Calculated properties

Crystal, Space group, Method, Remark, Result, measured
Ca3Se2S, "Cc, #9", r²SCAN+rVV10, -, "r2SCAN-BTE κl ∥ a at 300 K 3.08 W m⁻¹ K⁻¹; lattice contribution to the thermal conductivity along b at 300 K (Boltzmann transport, r2SCAN meta-GGA) 2.69 W m⁻¹ K⁻¹; lattice thermal conductivity along the c axis at 300 K (BTE, r2SCAN) 3.09 W m⁻¹ K⁻¹; mean free path above which phonons carry half of the heat at 300 K (Boltzmann transport, r²SCAN) 16.1 nm; average lattice thermal conductivity κL at 300 K without isotope scattering (Boltzmann transport equation, r2SCAN) 2.97 W m⁻¹ K⁻¹; r2SCAN BTE 4ph share of heat-carrying phonon scattering at T = 300 K 9.2 %", -
BaZn2Si2O7, "Cmcm, #63", r²SCAN, -, "r2SCAN-BTE κl ∥ a at 300 K 3.39 W m⁻¹ K⁻¹; lattice contribution to the thermal conductivity along b at 300 K (Boltzmann transport, r2SCAN meta-GGA) 1.98 W m⁻¹ K⁻¹; lattice thermal conductivity along the c axis at 300 K (BTE, r2SCAN) 2.91 W m⁻¹ K⁻¹; mean free path above which phonons carry half of the heat at 300 K (Boltzmann transport, r²SCAN) 26.3 nm; average lattice thermal conductivity κL at 300 K without isotope scattering (Boltzmann transport equation, r2SCAN) 2.78 W m⁻¹ K⁻¹; r2SCAN BTE 4ph share of heat-carrying phonon scattering at T = 300 K 11.0 %", -
YMn2O5, "Pbam, #55", r²SCAN, without scattering by spins, "r2SCAN-BTE κl ∥ a at 300 K 8.56 W m⁻¹ K⁻¹; lattice contribution to the thermal conductivity along b at 300 K (Boltzmann transport, r2SCAN meta-GGA) 11.99 W m⁻¹ K⁻¹; lattice thermal conductivity along the c axis at 300 K (BTE, r2SCAN) 14.66 W m⁻¹ K⁻¹; average lattice thermal conductivity κL at 300 K without isotope scattering (Boltzmann transport equation, r2SCAN) 11.77 W m⁻¹ K⁻¹; r2SCAN-BTE phonon thermal conductivity at 300 K, maximised over all directions 14.66 W m⁻¹ K⁻¹", -
PrInO3, Pnma, r²SCAN, -, "r2SCAN-BTE κl ∥ a at 300 K 3.95 W m⁻¹ K⁻¹; lattice contribution to the thermal conductivity along b at 300 K (Boltzmann transport, r2SCAN meta-GGA) 3.60 W m⁻¹ K⁻¹; lattice thermal conductivity along the c axis at 300 K (BTE, r2SCAN) 3.95 W m⁻¹ K⁻¹; mean free path above which phonons carry half of the heat at 300 K (Boltzmann transport, r²SCAN) 36.5 nm; average lattice thermal conductivity κL at 300 K without isotope scattering (Boltzmann transport equation, r2SCAN) 3.84 W m⁻¹ K⁻¹; r2SCAN BTE 4ph share of heat-carrying phonon scattering at T = 300 K 14.9 %", -
In2SnO5, "I4_1/amd, #141", r²SCAN, -, "r2SCAN-BTE κl ∥ a at 300 K 3.09 W m⁻¹ K⁻¹; lattice contribution to the thermal conductivity along b at 300 K (Boltzmann transport, r2SCAN meta-GGA) 3.09 W m⁻¹ K⁻¹; lattice thermal conductivity along the c axis at 300 K (BTE, r2SCAN) 1.23 W m⁻¹ K⁻¹; mean free path above which phonons carry half of the heat at 300 K (Boltzmann transport, r²SCAN) 4.3 nm; average lattice thermal conductivity κL at 300 K without isotope scattering (Boltzmann transport equation, r2SCAN) 2.47 W m⁻¹ K⁻¹; r2SCAN BTE 4ph share of heat-carrying phonon scattering at T = 300 K 28.4 %", -
ScCr(BO3)2, R-3, r²SCAN, without scattering by spins, "r2SCAN-BTE κl ∥ a at 300 K 26.20 W m⁻¹ K⁻¹; lattice contribution to the thermal conductivity along b at 300 K (Boltzmann transport, r2SCAN meta-GGA) 26.20 W m⁻¹ K⁻¹; lattice thermal conductivity along the c axis at 300 K (BTE, r2SCAN) 20.80 W m⁻¹ K⁻¹; average lattice thermal conductivity κL at 300 K without isotope scattering (Boltzmann transport equation, r2SCAN) 24.66 W m⁻¹ K⁻¹; r2SCAN-BTE phonon thermal conductivity at 300 K, maximised over all directions 26.20 W m⁻¹ K⁻¹", -
Cu2CdSiSeS3, "Cm, #8", r²SCAN, -, "r2SCAN-BTE κl ∥ a at 300 K 4.50 W m⁻¹ K⁻¹; lattice contribution to the thermal conductivity along b at 300 K (Boltzmann transport, r2SCAN meta-GGA) 4.33 W m⁻¹ K⁻¹; lattice thermal conductivity along the c axis at 300 K (BTE, r2SCAN) 3.65 W m⁻¹ K⁻¹; mean free path above which phonons carry half of the heat at 300 K (Boltzmann transport, r²SCAN) 147.3 nm; average lattice thermal conductivity κL at 300 K without isotope scattering (Boltzmann transport equation, r2SCAN) 3.98 W m⁻¹ K⁻¹; r2SCAN BTE 4ph share of heat-carrying phonon scattering at T = 300 K 14.8 %", -
columbite-type cadmium metavanadate, -, r²SCAN, -, "r2SCAN-BTE κl ∥ a at 300 K 2.48 W m⁻¹ K⁻¹; lattice contribution to the thermal conductivity along b at 300 K (Boltzmann transport, r2SCAN meta-GGA) 2.00 W m⁻¹ K⁻¹; lattice thermal conductivity along the c axis at 300 K (BTE, r2SCAN) 4.25 W m⁻¹ K⁻¹; mean free path above which phonons carry half of the heat at 300 K (Boltzmann transport, r²SCAN) 12.4 nm; average lattice thermal conductivity κL at 300 K without isotope scattering (Boltzmann transport equation, r2SCAN) 2.94 W m⁻¹ K⁻¹; r2SCAN BTE 4ph share of heat-carrying phonon scattering at T = 300 K 9.0 %", -
wurtz-kesterite Li2ZnSnSe4, -, r²SCAN+rVV10, -, "r2SCAN-BTE κl ∥ a at 300 K 5.28 W m⁻¹ K⁻¹; lattice contribution to the thermal conductivity along b at 300 K (Boltzmann transport, r2SCAN meta-GGA) 4.60 W m⁻¹ K⁻¹; lattice thermal conductivity along the c axis at 300 K (BTE, r2SCAN) 4.83 W m⁻¹ K⁻¹; mean free path above which phonons carry half of the heat at 300 K (Boltzmann transport, r²SCAN) 92.5 nm; average lattice thermal conductivity κL at 300 K without isotope scattering (Boltzmann transport equation, r2SCAN) 4.86 W m⁻¹ K⁻¹; Γ_4ph/Γ_total of heat-carrying phonons (r2SCAN+vdW, 300 K) 15.2 %", -
chalcopyrite MgSnAs2, "I-42d, #122", r²SCAN, -, "r2SCAN-BTE κl ∥ a at 300 K 13.71 W m⁻¹ K⁻¹; lattice contribution to the thermal conductivity along b at 300 K (Boltzmann transport, r2SCAN meta-GGA) 13.71 W m⁻¹ K⁻¹; lattice thermal conductivity along the c axis at 300 K (BTE, r2SCAN) 14.47 W m⁻¹ K⁻¹; mean free path above which phonons carry half of the heat at 300 K (Boltzmann transport, r²SCAN) 293.0 nm; average lattice thermal conductivity κL at 300 K without isotope scattering (Boltzmann transport equation, r2SCAN) 14.25 W m⁻¹ K⁻¹; r2SCAN BTE 4ph share of heat-carrying phonon scattering at T = 300 K 10.0 %", -
NaGe2N3, "Cmc2_1, #36", r²SCAN, -, "r2SCAN-BTE κl ∥ a at 300 K 24.99 W m⁻¹ K⁻¹; lattice contribution to the thermal conductivity along b at 300 K (Boltzmann transport, r2SCAN meta-GGA) 31.49 W m⁻¹ K⁻¹; lattice thermal conductivity along the c axis at 300 K (BTE, r2SCAN) 32.78 W m⁻¹ K⁻¹; mean free path above which phonons carry half of the heat at 300 K (Boltzmann transport, r²SCAN) 171.0 nm; average lattice thermal conductivity κL at 300 K without isotope scattering (Boltzmann transport equation, r2SCAN) 30.59 W m⁻¹ K⁻¹; r2SCAN BTE 4ph share of heat-carrying phonon scattering at T = 300 K 6.2 %", -
Cu4TiTe4, "I-42m, #121", r²SCAN+rVV10, -, "r2SCAN-BTE κl ∥ a at 300 K 4.95 W m⁻¹ K⁻¹; lattice contribution to the thermal conductivity along b at 300 K (Boltzmann transport, r2SCAN meta-GGA) 4.95 W m⁻¹ K⁻¹; lattice thermal conductivity along the c axis at 300 K (BTE, r2SCAN) 4.07 W m⁻¹ K⁻¹; mean free path above which phonons carry half of the heat at 300 K (Boltzmann transport, r²SCAN) 116.8 nm; average lattice thermal conductivity κL at 300 K without isotope scattering (Boltzmann transport equation, r2SCAN) 4.70 W m⁻¹ K⁻¹; Γ_4ph/Γ_total of heat-carrying phonons (r2SCAN+vdW, 300 K) 10.5 %", -
Pt2InSe3, "P-3m1, #164", r²SCAN, "without scattering by electrons; metallic, and in good metals electrons carry most of the heat; the lattice part leaves out scattering by electrons, so may be too high", "r2SCAN-BTE κl ∥ a at 300 K 3.03 W m⁻¹ K⁻¹; lattice contribution to the thermal conductivity along b at 300 K (Boltzmann transport, r2SCAN meta-GGA) 3.03 W m⁻¹ K⁻¹; lattice thermal conductivity along the c axis at 300 K (BTE, r2SCAN) 0.93 W m⁻¹ K⁻¹; average lattice thermal conductivity κL at 300 K without isotope scattering (Boltzmann transport equation, r2SCAN) 2.37 W m⁻¹ K⁻¹; r2SCAN-BTE phonon thermal conductivity at 300 K, maximised over all directions 3.03 W m⁻¹ K⁻¹", -
ordered CdTe0.5S0.5, "R3m, #160", r²SCAN+rVV10, -, "r2SCAN-BTE κl ∥ a at 300 K 3.72 W m⁻¹ K⁻¹; lattice contribution to the thermal conductivity along b at 300 K (Boltzmann transport, r2SCAN meta-GGA) 3.72 W m⁻¹ K⁻¹; lattice thermal conductivity along the c axis at 300 K (BTE, r2SCAN) 3.24 W m⁻¹ K⁻¹; mean free path above which phonons carry half of the heat at 300 K (Boltzmann transport, r²SCAN) 55.2 nm; average lattice thermal conductivity κL at 300 K without isotope scattering (Boltzmann transport equation, r2SCAN) 3.61 W m⁻¹ K⁻¹; r2SCAN BTE 4ph share of heat-carrying phonon scattering at T = 300 K 33.9 %", -
BeGeSbP, "Cc, #9", r²SCAN, -, "r2SCAN-BTE κl ∥ a at 300 K 32.10 W m⁻¹ K⁻¹; lattice contribution to the thermal conductivity along b at 300 K (Boltzmann transport, r2SCAN meta-GGA) 30.79 W m⁻¹ K⁻¹; lattice thermal conductivity along the c axis at 300 K (BTE, r2SCAN) 33.68 W m⁻¹ K⁻¹; mean free path above which phonons carry half of the heat at 300 K (Boltzmann transport, r²SCAN) 406.9 nm; average lattice thermal conductivity κL at 300 K without isotope scattering (Boltzmann transport equation, r2SCAN) 34.02 W m⁻¹ K⁻¹; r2SCAN BTE 4ph share of heat-carrying phonon scattering at T = 300 K 6.0 %", -
PbTi3O7, "P2_1/m, #11", r²SCAN, -, "r2SCAN-BTE κl ∥ a at 300 K 2.49 W m⁻¹ K⁻¹; lattice contribution to the thermal conductivity along b at 300 K (Boltzmann transport, r2SCAN meta-GGA) 4.14 W m⁻¹ K⁻¹; lattice thermal conductivity along the c axis at 300 K (BTE, r2SCAN) 1.81 W m⁻¹ K⁻¹; mean free path above which phonons carry half of the heat at 300 K (Boltzmann transport, r²SCAN) 6.4 nm; average lattice thermal conductivity κL at 300 K without isotope scattering (Boltzmann transport equation, r2SCAN) 2.81 W m⁻¹ K⁻¹; r2SCAN BTE 4ph share of heat-carrying phonon scattering at T = 300 K 10.2 %", -
BiCdO3, "R3, #146", r²SCAN, -, "r2SCAN-BTE κl ∥ a at 300 K 3.08 W m⁻¹ K⁻¹; lattice contribution to the thermal conductivity along b at 300 K (Boltzmann transport, r2SCAN meta-GGA) 3.08 W m⁻¹ K⁻¹; lattice thermal conductivity along the c axis at 300 K (BTE, r2SCAN) 2.27 W m⁻¹ K⁻¹; mean free path above which phonons carry half of the heat at 300 K (Boltzmann transport, r²SCAN) 42.9 nm; average lattice thermal conductivity κL at 300 K without isotope scattering (Boltzmann transport equation, r2SCAN) 2.81 W m⁻¹ K⁻¹; r2SCAN BTE 4ph share of heat-carrying phonon scattering at T = 300 K 8.0 %", -
SrAl9ZrO15(BO3), "P6_3/m, #176", r²SCAN, -, "r2SCAN-BTE κl ∥ a at 300 K 6.34 W m⁻¹ K⁻¹; lattice contribution to the thermal conductivity along b at 300 K (Boltzmann transport, r2SCAN meta-GGA) 6.34 W m⁻¹ K⁻¹; lattice thermal conductivity along the c axis at 300 K (BTE, r2SCAN) 8.55 W m⁻¹ K⁻¹; mean free path above which phonons carry half of the heat at 300 K (Boltzmann transport, r²SCAN) 37.3 nm; average lattice thermal conductivity κL at 300 K without isotope scattering (Boltzmann transport equation, r2SCAN) 7.22 W m⁻¹ K⁻¹; r2SCAN BTE 4ph share of heat-carrying phonon scattering at T = 300 K 3.6 %", -
ZnBe2Te3, "Cc, #9", r²SCAN+rVV10, -, "r2SCAN-BTE κl ∥ a at 300 K 18.94 W m⁻¹ K⁻¹; lattice contribution to the thermal conductivity along b at 300 K (Boltzmann transport, r2SCAN meta-GGA) 16.70 W m⁻¹ K⁻¹; lattice thermal conductivity along the c axis at 300 K (BTE, r2SCAN) 18.71 W m⁻¹ K⁻¹; mean free path above which phonons carry half of the heat at 300 K (Boltzmann transport, r²SCAN) 236.6 nm; average lattice thermal conductivity κL at 300 K without isotope scattering (Boltzmann transport equation, r2SCAN) 19.68 W m⁻¹ K⁻¹; r2SCAN BTE 4ph share of heat-carrying phonon scattering at T = 300 K 7.5 %", -
Cu3SbTe4, I-42m, r²SCAN, "without scattering by electrons; metallic, and in good metals electrons carry most of the heat; the lattice part leaves out scattering by electrons, so may be too high", "r2SCAN-BTE κl ∥ a at 300 K 6.32 W m⁻¹ K⁻¹; lattice contribution to the thermal conductivity along b at 300 K (Boltzmann transport, r2SCAN meta-GGA) 6.32 W m⁻¹ K⁻¹; lattice thermal conductivity along the c axis at 300 K (BTE, r2SCAN) 5.10 W m⁻¹ K⁻¹; average lattice thermal conductivity κL at 300 K without isotope scattering (Boltzmann transport equation, r2SCAN) 5.99 W m⁻¹ K⁻¹; r2SCAN-BTE phonon thermal conductivity at 300 K, maximised over all directions 6.32 W m⁻¹ K⁻¹", Cu3SbTe4 (phase not stated): thermal conductivity 5 W/(m K) (300 K)
Y3Au3Sb4, I-43d, r²SCAN, -, "r2SCAN-BTE κl ∥ a at 300 K 1.37 W m⁻¹ K⁻¹; lattice contribution to the thermal conductivity along b at 300 K (Boltzmann transport, r2SCAN meta-GGA) 1.37 W m⁻¹ K⁻¹; lattice thermal conductivity along the c axis at 300 K (BTE, r2SCAN) 1.37 W m⁻¹ K⁻¹; mean free path above which phonons carry half of the heat at 300 K (Boltzmann transport, r²SCAN) 48.7 nm; r2SCAN BTE 4ph share of heat-carrying phonon scattering at T = 300 K 5.3 %; r2SCAN-BTE phonon thermal conductivity at 300 K, maximised over all directions 1.37 W m⁻¹ K⁻¹", -
zincblende magnesium telluride, -, r²SCAN, -, "r2SCAN-BTE κl ∥ a at 300 K 18.13 W m⁻¹ K⁻¹; lattice contribution to the thermal conductivity along b at 300 K (Boltzmann transport, r2SCAN meta-GGA) 18.13 W m⁻¹ K⁻¹; lattice thermal conductivity along the c axis at 300 K (BTE, r2SCAN) 18.13 W m⁻¹ K⁻¹; mean free path above which phonons carry half of the heat at 300 K (Boltzmann transport, r²SCAN) 122.1 nm; average lattice thermal conductivity κL at 300 K without isotope scattering (Boltzmann transport equation, r2SCAN) 19.22 W m⁻¹ K⁻¹; r2SCAN BTE 4ph share of heat-carrying phonon scattering at T = 300 K 18.9 %", -
pyrochlore Y2Mn2O7, -, r²SCAN, without scattering by spins, "r2SCAN-BTE κl ∥ a at 300 K 5.23 W m⁻¹ K⁻¹; lattice contribution to the thermal conductivity along b at 300 K (Boltzmann transport, r2SCAN meta-GGA) 5.23 W m⁻¹ K⁻¹; lattice thermal conductivity along the c axis at 300 K (BTE, r2SCAN) 5.23 W m⁻¹ K⁻¹; average lattice thermal conductivity κL at 300 K without isotope scattering (Boltzmann transport equation, r2SCAN) 5.24 W m⁻¹ K⁻¹; r2SCAN-BTE phonon thermal conductivity at 300 K, maximised over all directions 5.23 W m⁻¹ K⁻¹", -
stannite Cu2CdSiTe4, -, r²SCAN+rVV10, -, "r2SCAN-BTE κl ∥ a at 300 K 5.43 W m⁻¹ K⁻¹; lattice contribution to the thermal conductivity along b at 300 K (Boltzmann transport, r2SCAN meta-GGA) 5.43 W m⁻¹ K⁻¹; lattice thermal conductivity along the c axis at 300 K (BTE, r2SCAN) 4.25 W m⁻¹ K⁻¹; mean free path above which phonons carry half of the heat at 300 K (Boltzmann transport, r²SCAN) 116.9 nm; average lattice thermal conductivity κL at 300 K without isotope scattering (Boltzmann transport equation, r2SCAN) 5.11 W m⁻¹ K⁻¹; r2SCAN BTE 4ph share of heat-carrying phonon scattering at T = 300 K 17.5 %", -
FeNbTe3, "P2_1/m, #11", r²SCAN+rVV10, without scattering by spins, "r2SCAN-BTE κl ∥ a at 300 K 1.61 W m⁻¹ K⁻¹; lattice contribution to the thermal conductivity along b at 300 K (Boltzmann transport, r2SCAN meta-GGA) 7.46 W m⁻¹ K⁻¹; lattice thermal conductivity along the c axis at 300 K (BTE, r2SCAN) 4.47 W m⁻¹ K⁻¹; average lattice thermal conductivity κL at 300 K without isotope scattering (Boltzmann transport equation, r2SCAN) 4.37 W m⁻¹ K⁻¹; maximum over directions of the lattice thermal conductivity (LTC) at 300 K using r²SCAN with a dispersion correction 7.5 W m⁻¹ K⁻¹", -
ScIn(BO3)2, "R-3, #148", r²SCAN, -, "r2SCAN-BTE κl ∥ a at 300 K 14.70 W m⁻¹ K⁻¹; lattice contribution to the thermal conductivity along b at 300 K (Boltzmann transport, r2SCAN meta-GGA) 14.70 W m⁻¹ K⁻¹; lattice thermal conductivity along the c axis at 300 K (BTE, r2SCAN) 12.65 W m⁻¹ K⁻¹; mean free path above which phonons carry half of the heat at 300 K (Boltzmann transport, r²SCAN) 56.7 nm; average lattice thermal conductivity κL at 300 K without isotope scattering (Boltzmann transport equation, r2SCAN) 14.18 W m⁻¹ K⁻¹; r2SCAN BTE 4ph share of heat-carrying phonon scattering at T = 300 K 3.6 %", -
Zn3Ta2O8, "C2/c, #15", r²SCAN, -, "r2SCAN-BTE κl ∥ a at 300 K 6.29 W m⁻¹ K⁻¹; lattice contribution to the thermal conductivity along b at 300 K (Boltzmann transport, r2SCAN meta-GGA) 5.38 W m⁻¹ K⁻¹; lattice thermal conductivity along the c axis at 300 K (BTE, r2SCAN) 5.68 W m⁻¹ K⁻¹; mean free path above which phonons carry half of the heat at 300 K (Boltzmann transport, r²SCAN) 96.1 nm; average lattice thermal conductivity κL at 300 K without isotope scattering (Boltzmann transport equation, r2SCAN) 5.63 W m⁻¹ K⁻¹; r2SCAN BTE 4ph share of heat-carrying phonon scattering at T = 300 K 6.9 %", -
orthorhombic lithium indium diselenide, -, r²SCAN, -, "r2SCAN-BTE κl ∥ a at 300 K 5.04 W m⁻¹ K⁻¹; lattice contribution to the thermal conductivity along b at 300 K (Boltzmann transport, r2SCAN meta-GGA) 4.92 W m⁻¹ K⁻¹; lattice thermal conductivity along the c axis at 300 K (BTE, r2SCAN) 6.19 W m⁻¹ K⁻¹; mean free path above which phonons carry half of the heat at 300 K (Boltzmann transport, r²SCAN) 103.3 nm; average lattice thermal conductivity κL at 300 K without isotope scattering (Boltzmann transport equation, r2SCAN) 5.50 W m⁻¹ K⁻¹; r2SCAN BTE 4ph share of heat-carrying phonon scattering at T = 300 K 16.0 %", thermal conductivity 4.9 W/(m K) (295 K)
Be4WO7, "F-43m, #216", r²SCAN, -, "r2SCAN-BTE κl ∥ a at 300 K 41.99 W m⁻¹ K⁻¹; lattice contribution to the thermal conductivity along b at 300 K (Boltzmann transport, r2SCAN meta-GGA) 41.99 W m⁻¹ K⁻¹; lattice thermal conductivity along the c axis at 300 K (BTE, r2SCAN) 41.99 W m⁻¹ K⁻¹; mean free path above which phonons carry half of the heat at 300 K (Boltzmann transport, r²SCAN) 148.6 nm; average lattice thermal conductivity κL at 300 K without isotope scattering (Boltzmann transport equation, r2SCAN) 42.73 W m⁻¹ K⁻¹; r2SCAN BTE 4ph share of heat-carrying phonon scattering at T = 300 K 2.9 %", -
forsterite (magnesium orthosilicate), "Pnma, #62", r²SCAN+rVV10, -, "r2SCAN-BTE κl ∥ a at 300 K 15.25 W m⁻¹ K⁻¹; lattice contribution to the thermal conductivity along b at 300 K (Boltzmann transport, r2SCAN meta-GGA) 7.31 W m⁻¹ K⁻¹; lattice thermal conductivity along the c axis at 300 K (BTE, r2SCAN) 13.15 W m⁻¹ K⁻¹; mean free path above which phonons carry half of the heat at 300 K (Boltzmann transport, r²SCAN) 33.6 nm; average lattice thermal conductivity κL at 300 K without isotope scattering (Boltzmann transport equation, r2SCAN) 12.14 W m⁻¹ K⁻¹; r2SCAN BTE 4ph share of heat-carrying phonon scattering at T = 300 K 3.5 %", "thermal conductivity 5.12 W/(m K) (forsterite), thermal conductivity 3 W/(m K) (forsterite, ceramic, 298 K)"
Y2ZrO5, "Pnma, #62", r²SCAN, -, "r2SCAN-BTE κl ∥ a at 300 K 5.85 W m⁻¹ K⁻¹; lattice contribution to the thermal conductivity along b at 300 K (Boltzmann transport, r2SCAN meta-GGA) 7.64 W m⁻¹ K⁻¹; lattice thermal conductivity along the c axis at 300 K (BTE, r2SCAN) 6.79 W m⁻¹ K⁻¹; mean free path above which phonons carry half of the heat at 300 K (Boltzmann transport, r²SCAN) 37.0 nm; average lattice thermal conductivity κL at 300 K without isotope scattering (Boltzmann transport equation, r2SCAN) 6.79 W m⁻¹ K⁻¹; r2SCAN BTE 4ph share of heat-carrying phonon scattering at T = 300 K 4.0 %", -
ZnP, "Pbca, #61", r²SCAN, -, "r2SCAN-BTE κl ∥ a at 300 K 4.44 W m⁻¹ K⁻¹; lattice contribution to the thermal conductivity along b at 300 K (Boltzmann transport, r2SCAN meta-GGA) 5.84 W m⁻¹ K⁻¹; lattice thermal conductivity along the c axis at 300 K (BTE, r2SCAN) 5.13 W m⁻¹ K⁻¹; mean free path above which phonons carry half of the heat at 300 K (Boltzmann transport, r²SCAN) 110.3 nm; average lattice thermal conductivity κL at 300 K without isotope scattering (Boltzmann transport equation, r2SCAN) 5.21 W m⁻¹ K⁻¹; r2SCAN BTE 4ph share of heat-carrying phonon scattering at T = 300 K 10.0 %", -